Computed values

According to TPSS, WHf2Sb (P4/mmm) has an average volume per atom of 19.7 A^3/atom.
At the PET-OMat-S (machine-learned potential) level, La2ScAu (P4mm) shows a polycrystalline shear modulus in the Voigt-Reuss-Hill approximation of 19.06 GPa, an isotropic Young's modulus in the Voigt–Reuss–Hill (VRH) scheme of 49.08 GPa, a C11 of 68.64 GPa, a C12 of 26.48 GPa, a C13 of 31.49 GPa and a C33 of 40.57 GPa.
According to HSE06, titanium digermanide (TiGe2) (P6222) has an average volume per atom of 15.6 A^3/atom. Experimentally, TiGe2 (Fddd) has a volume of 15.97 Å³/atom (diffraction).
At the mBJ level, open-framework Si (Si24) (Cmcm) (+1% biaxial strain in the (010) plane, other dimensions held) shows a calculated band gap of 1.17 eV. Experimentally, unstrained Si (open-framework Si24, Cmcm) has a band gap of 1.3 eV (quasidirect).
At the optB88-vdW level, Pd2Nb (Immm) shows a heat of formation of -0.43 eV atom⁻¹.
According to r2SCAN, Sc6Ni2PdZn3 (Cmmm) has a mean bond length at the Pd site for 8-fold coordination of 2.804 Å.
According to r²SCAN-L, Fe3Ti2P2 (R3m) has a calculated band gap of 0.92 eV.
According to r2SCAN, RbCsH4N2 (Pm) has an a of 5.001 Å, a b-axis lattice constant of 4.100 Å, a unit-cell edge length c of 6.576 Å, a ρ_calc of 3.124 g cm⁻³, an avg. NN distance rNN of 1.515 Å and a conventional-cell β of 99.18 degrees.
According to PBEsol, Al4As3Bi (P-43m) (remark: without LO-TO splitting) has a highest optical phonon frequency at Γ of 373 1/cm.
According to MACE-MPA-0 (machine-learned potential), GaMg3La4 (R-3m) ([1-100] axis strained uniaxially by -1.5%) has an average volume per atom of 29.6 A^3/atom.
According to HSE06, Sc5Ir (C2/m) has a calculated band gap of 0.00 eV.
According to PBEsol, chalcopyrite ZnSiP2 (I-42d) (remark: doubtful) has an average ε∞ of 10.83 and a mean long-wavelength refractive index of 3.291. Measurements on ZnSiP2 (I-42d) find an electronic permittivity of 9.4 (in the basal plane) and a refractive index of 3.31 (at 600 nm, in the basal plane, 300 K).
According to LDA, MnZnSe2 (P-4m2) has a calculated band gap of 1.19 eV.
At the LDA level, InBN2 (P-4m2) (under 1.5 GPa pressure) shows a calculated min. direct gap of 0.814 eV.
According to HSE06, ZrHfSiP (R3m) (with the lattice vectors of HfZrAsP) has a calculated band gap of 0.00 eV.
At the PBEsol level, rhombohedral barium titanate shows a calculated min. direct gap of 2.522 eV. In experiments on BaTiO3 (tetragonal, P4mm), the smallest direct gap is 3.13 eV (single crystal, 298 K, from k^2 extrapolation, optical absorption edge).
According to TM, WIrO4 (I41md) (remark: doubtful: a missing or small moment may come from starting with too little spin, or none) has a highest spin moment of any atom of 0.000 Bohr magnetons.
According to PET-OMat-S (machine-learned potential), 2H-copper aluminum oxide (P63/mmc) has an average volume per atom of 10.2 A^3/atom. Measurements on it find a volume of 9.99 Å³/atom (diffraction).
According to r²SCAN+D3(BJ)+SOC, TiSnS2Te2 (P3m1) has a heat of formation of -0.71 eV atom⁻¹.
According to rVV10, HfZrGeS6 (P3m1) has a lowest optical phonon frequency at Γ (imaginary shown as negative) of 22.32 1/cm.
At the HSE06 level, TiCs2Se3 (Cmcm) shows a calculated band gap of 1.86 eV.
At the r2SCAN level, Al2Cd2ZnTe6 (P1) shows a low-frequency dielectric constant of 9.9.
According to PBEsol, BiSrBaSbO6 (Cm) has an average volume per atom of 15.1 A^3/atom.
At the PBEsol level, tetragonal lead titanate (P4mm) ([100] axis strained uniaxially by +2%) shows a strain energy per atom of 2.032 meV atom⁻¹ and a σ (uniaxial, tension positive) of 2.730 GPa.
At the PBEsol level, Co4AlTa (F-43m) shows a Poisson's ratio νH in the Hill approximation of 0.317, a polycrystalline longitudinal sound velocity of 6.092 km/s, a vt (polycrystal) of 3.154 km/s and a Debye temperature (elastic) of 462.4 K.
At the HSE06 level, Lu2Rh2Sb (Immm) (on the lattice of La2Rh2Sb) shows a calculated band gap of 0.00 eV.
According to PBEsol+DMFT, Mn3Nb2Ti (P4/mmm) ([100] axis strained uniaxially by +0.5%) has a max. long-lived d moment (PM state) of 0.284 Bohr magnetons, a maximum instantaneous local moment of a d shell of 1.887 Bohr magnetons and a quasiparticle mass enhancement 1/Z of 1.357.
According to B1WC, Ga4NAs2Sb (I-42m) has an average volume per atom of 19.9 A^3/atom.
According to HISS, AgAu2CdBa (F222) has a calculated band gap of 0.00 eV.
At the HSE06 level, magnesium molybdate (MgMoO4) (P21/c) shows a lowest optical phonon frequency at Γ (imaginary shown as negative) of 15.16 1/cm.
At the PBEsol level, CdPb4Te5 (I4/mmm) shows a C33 of 120.9 GPa, a C44 of 13.47 GPa, a Poisson's ratio νH in the Hill approximation of 0.264, a polycrystalline longitudinal sound velocity of 3.110 km/s, a vt (polycrystal) of 1.761 km/s and a Debye temperature (elastic) of 183.2 K.
At the r2SCAN level, In2ScYN4 (P4/mmm) (under biaxial strain of +3.6% in the (001) plane) shows a strain energy per atom of 30.86 meV atom⁻¹ and a mean in-plane normal stress in the tension-positive convention of 9.655 GPa.